Calculated properties

Calculations on Mg4AsCl5 (space group P-62m) with LDA yield a mean atomic volume of 23.8 A^3/atom. Calculations on AlGaInN3 (space group P2_1) with LDA yield a mean atomic volume of 11.9 A^3/atom. With WC, we obtain for NaCl-type LuS a mean atomic volume of 18.8 A^3/atom. As measured, LuS (Fm-3m) has a volume of 19.21 Å³/atom (diffraction). Calculations on CuZrSiP (space group P4/nmm) with MACE-MPA-0 (machine-learned potential) yield a mean atomic volume of 15.3 A^3/atom. With SevenNet-l3i5 (machine-learned potential), we obtain for SnGeO4 (space group P2_1/c) a mean atomic volume of 10.2 A^3/atom. With LDA, we obtain for In2Al2Sb3N (space group Cmm2) a mean atomic volume of 24.9 A^3/atom. Calculations on TiZrSrBaO6 (space group F-43m) with MACE-MPA-0+D3(BJ) (machine-learned potential) yield a mean atomic volume of 13.6 A^3/atom. Calculations on ZnHgSe2 (space group R3m) with LDA yield a mean atomic volume of 24.8 A^3/atom.